Simulation summary

DFT-PBE run on InGa₇P₅As₃ (space group Cm), -1% [010] uniaxial strain finished: mean electron effective mass = 0.06 electron masses
HSE03 run on GeSi₃O₈ (space group P2/m), (010) biaxial strain, ε = -2% finished: calculated band gap = 6.0 eV
DFT (LDA) run on CaMn₃V₄O₁₂ (space group Im-3) finished: density of states within about 0.4 eV of the Fermi level = 0.556 states/eV per atom, spin polarisation near the Fermi level = 29.71 %, largest spin moment on one atom = 3.637 μB
MACE-MPA-0 (machine-learned potential) run on FeCo₂PtNi₄ (space group P-4m2) finished: volume = 12 Å³ per atom
DFT-PBEsol run on GaAlN₂ (space group P3m1), (0001) biaxial strain, ε = +1% finished: calculated smallest direct gap = 2.771 eV
DFT-PBEsol run on Li₂BaTa₂O₇ (space group I4/mmm), -0.75% [110] uniaxial strain finished: mean electron effective mass = 0.41 electron masses
PBE0@PBE run on ZrO2 (space group Pca21), +2.25% uniaxial strain along [001] finished: calculated smallest direct gap = 6.640 eV [lab value: unstrained ZrO2 (monoclinic, P21/c): smallest direct gap 5.3 eV (electron energy loss spectroscopy)]
DFT-PBEsol run on antifluorite Mg2Ge (space group Fm-3m) finished: volume = 22 Å³ per atom